DFT results

Crystal, Space group, System, Theory, Remark, Result, observed
PbSiC₂, P3m1, -, GW (G₀W₀@PBE), -, calculated energy band gap 1.1 eV, -
MgTe3, P-421m, -, r²SCAN, without LO-TO splitting, highest-frequency Γ mode without LO–TO splitting 235 1/cm, -
Ga6As, R-3m, -, PW91, -, DOS near E_F (about ±0.4 eV) 0.307 states/eV per atom, -
WReO₆, P4/mmm, -, revPBE, -, elastic stiffness constant C33 622.7 GPa; elastic stiffness constant C44 65.45 GPa; Poisson's ratio (Hill) 0.278; polycrystalline P-wave velocity 7.649 km/s; S-wave velocity of the polycrystalline material 4.243 km/s; elastic Debye temperature θ_D 586.0 K, -
Al₃As₂Sb, I4̄m2, -, AM05, -, K_0 63 GPa, -
TiPtNi2Si4, Pm, -, GGA-PBEsol, -, minimum first-shell distance around Ni 2.311 Å; longest center-to-vertex distance in the Ni coordination polyhedron 2.452 Å, -
FeCo₃PdNi₃, P4̄m2, +2.4% axial strain in the [001] direction, SevenNet-0 (machine-learned potential), -, "total energy per atom referenced to zero strain 1.877 meV per atom; σ (uniaxial, tension positive) 2.291 GPa", -
Rb₄Br₃Cl, Pm3̄m, -, GGA-PBE, -, volume per atom 42 Å3/atom, -
AuNi₂Sn, Fm3̄m, -, GGA-PBE, -, E_form -0.1 eV per atom, -
Co₃PdPt₂, P3m1, -, GGA-PBE, -, DOS near E_F (about ±0.2 eV) 1.015 states/eV per atom; degree of spin polarisation around E_F -62.86 %; maximum spin magnetic moment on a single atom 1.971 μ_B, -
Ti2MoWCN, Imm2, +1.5% biaxial strain in the (001) plane, GGA-PBE, -, a 4.259 Å; length of lattice vector b 4.341 Å; lattice parameter c 8.335 Å; theoretical density 8.654 g cm⁻³; average nearest-neighbor distance ⟨d_NN⟩ 2.033 Å; minimum first-shell distance around C 2.051 Å, -
BaCaNb₂O₆, P4/mmm, under +3.6% shear between [001] and [110], r²SCAN, -, average nearest-neighbor distance ⟨d_NN⟩ 2.168 Å; minimum first-shell distance around O 1.972 Å; longest center-to-vertex distance in the O coordination polyhedron 2.066 Å, -
MoSSe, P6₃mc, under biaxial strain of +1.5% in the (0001) plane, PBE+D3(BJ), -, volume per atom 19 Å3/atom, -
TiTaMo₄, Amm2, +2.4% axial strain in the [001] direction, GGA-PBE, -, longest center-to-vertex distance in the Ti coordination polyhedron 3.227 Å; mean ε_trans -0.766 %, -
cubic perovskite KMgF3, Pm-3m, -, GGA-PBE, -, volume per atom 13 Å3/atom, volume = 12.67 Å³/atom (diffraction)
Al3B3N5P, Cm, -, GGA-PBEsol, -, hole effective mass (harmonic mean over directions) 0.535 m_0, -
AlB₃N₄, Imm2, under 1.5 GPa, MACE-MPA-0+D3(BJ) (machine-learned potential), -, volume per atom 9 Å3/atom, -
wurtzite MgSe, P63mc, +1.8% shear strain between [0001] and [11-20], GGA-PBEsol, -, conduction-band effective mass 0.19 m_0, -
CrVO4, Cmcm, on the lattice of CrPO4, r²SCAN, -, magnetization M 0.5 μB/atom, -
Pd₃Cd₃Sb₂, Pm, -, WC, -, electronic DOS g(E_F) 0.397 states/eV per atom, -
La2YAl3O9, Cmmm, +2.4% biaxial strain in the (001) plane, HSE06@PBE, -, calculated minimum direct energy gap 4.970 eV, -
HfNiP, Pnma, -, GGA-PBE, -, E_form -1.1 eV per atom, -
Ga₃AlN₃P, P3m1, -, SCAN, doubtful: it includes the strain energy of another functional's geometry, E_form -0.5 eV per atom, -
zinc blende InP, -, -, optB88-vdW, -, volume per atom 27 Å3/atom, volume = 25.03 Å³/atom (diffraction)